Computed values

| compound | symmetry | system | theory | remark | result | experiment |
|---|---|---|---|---|---|---|
| Zn3HgS3Te | Cm | under uniaxial strain of -0.75% in the [001] direction | PBEsol | - | a 14.92 angstrom; cell length b 3.968 angstrom; length of lattice vector c 6.839 angstrom; theoretical density 5.714 g cm⁻³; mean nearest-neighbour distance 2.403 angstrom; minimum distance from S to its nearest neighbors 2.349 angstrom | - |
| Al2CuCo | P4/mmm | pressurized to 6 GPa | PBE | doubtful | maximum site-projected spin moment 0.328 Bohr magnetons | - |
| MoTa | I4_1/amd | - | PET-OMat-S (machine-learned potential) | - | volume 16.9 A^3/atom | - |
| MoVC2 | P4/mmm | +2.25% equibiaxial strain in (110) | PET-OMAD-S (machine-learned potential) | - | volume 9.8 A^3/atom | - |
| NaCl-type silver chloride | - | under uniaxial strain of +1.5% in the [110] direction | PBEsol | - | effective mass of electrons 0.25 m₀ | unstrained AgCl (Fm-3m): electron mass = 0.302 m_e |
| Pb2ScSbS6 | Fm-3m | - | PBEsol | - | DOS within ~0.2 eV of E_F 0.353 states/eV per atom | - |
| yttrium (Y) | R-3m | pressurized to 6 GPa | PBE | - | DOS within ~0.2 eV of E_F 1.350 states/eV per atom; ΔH relative to the hexagonal close-packed structure -12.77 meV/atom | - |
| Sn2PbSrO6 | I-42m | -1.5% [110] uniaxial strain, lateral dimensions fixed | SevenNet-0 (machine-learned potential) | - | strain energy per atom 2.315 meV/atom; uniaxial stress (+ tensile, − compressive) -3.612 GPa | - |
| WHfCN | P3m1 | - | PET-OMAD-S (machine-learned potential) | - | volume 11.0 A^3/atom | - |
| ZnSnS2 | P-6m2 | lattice fixed to that of PbZnS2 | rVV10 | doubtful | hole conductivity effective mass (directional harmonic mean) 0.821 m₀ | - |
| Bi2Mn3Zr3 | R32 | - | PBE | - | DOS within ~0.2 eV of E_F 1.061 states/eV per atom; spin polarization near E_F -22.63 %; maximum site-projected spin moment 2.735 Bohr magnetons | - |
| Mo5Hf2N7 | C2/m | - | RPBE | doubtful: it includes the strain energy of another functional's geometry | enthalpy of formation -0.39 eV per atom | - |